Computed values

According to r2SCAN, CuTa2O6 (space group P4_2/mnm, No. 136) has a critical strain at the ideal tensile strength of 21 % and an ideal tensile strength in the [001] direction of 35.2 GPa.
According to r2SCAN, a (1 0 2) slab of Ce3OsSi (space group Fmmm, No. 69) has a work function of 2.8 eV.
At the r2SCAN level, a (1 1 0) slab of Ta2NbOs (space group Fm-3m, No. 225) shows a surface energy σ of 2.8 J/m^2.
At the r2SCAN level, Ca3CoRhO6 (space group R-3c, No. 167) (remark: the magnetic order is undecided) shows a highest magnetic moment on any atom of 2.72 Bohr magnetons, a saturation magnetisation μ_0M_s of 0.36 T and a lowest energy among non-FM spin configurations, referenced to FM of -2 meV per magnetic atom. Experiment gives it an ordered moment of 3.7 μB (for Co, along c, ordered trigonal prismatic Co site, neutron diffraction) and a saturation moment per atom of 0.3636 μB (in a saturating field, field-induced saturation magnetisation).
According to r2SCAN, a (1 0 0) slab of CaBe2Ge2-type BaPt2As2 has a surface energy σ of 0.6 J/m^2.
According to r2SCAN+rVV10, anti-Ruddlesden-Popper Sr4Sb2O (space group I4/mmm, No. 139) has a G-modulus of 32 GPa and a Young's modulus of 78 GPa.
At the r2SCAN level, TiTaN (space group P3m1, No. 156) shows a formation energy of -1.3 eV atom⁻¹.
According to HSE06, CaW3O9 (space group P2_1/m, No. 11) has a calculated E_gap of 0.0 eV.
According to RPBE, NbRh6Be5 (space group Immm) (compare: mixture) has a volume calculated with the RPBE functional of 12.01 Å³/atom and a RPBE formation energy of -0.607 eV atom⁻¹.
At the r2SCAN level, Sr3Cu4Ge4 (space group Immm, No. 71) shows a ρ_calc of 6.04 g/cc, an energy above the convex hull of competing phases of 141 meV/atom, an E_coh per atom of 3.64 eV atom⁻¹ and a total DOS at the Fermi energy of 0.58 per eV per atom.
At the r2SCAN level, Mg14AlBi (space group P-6m2, No. 187) shows a cell volume per atom of 22 Å³/atom.
At the r2SCAN level, a (1 0 1) slab of ordered Mg0.5Hg0.5SnP2 (space group I-4, No. 82) (remark: may be polar) shows a surface energy σ of 0.8 J/m^2.
At the r2SCAN level, a (1 0 4) slab of Ti4MoCo (space group Amm2, No. 38) shows a surface energy σ of 2.2 J/m^2.
According to r2SCAN, rock-salt BaTe (space group Fm-3m, No. 225) has a ρ_calc of 4.99 g/cc, an energy above the convex hull of competing phases of -312 meV/atom and an E_coh per atom of 4.27 eV atom⁻¹. When it is measured, the density is 5.13 g/cm³ (298 K) and the cohesive energy is 707 kJ/mol, or 3.66 eV per atom (heats of formation).
According to r2SCAN, a (1 0 1) slab of Ti2CrRh (space group P4/mmm, No. 123) has a surface energy σ of 2.4 J/m^2.
At the derived from G₀W₀@HSE06 level, ordered CdSe0.75S0.25 (space group Pmn2_1, No. 31) shows a band gap increase from HSE06 to G0W0 of 0.50 eV.